O'3-NaNiO2
functional: HSE03
largest spin moment on one atom: 0.883 μB
experimental value: ordered moment 1 μB (monoclinic Jahn-Teller distorted layered structure, powder, for Ni, neutron diffraction)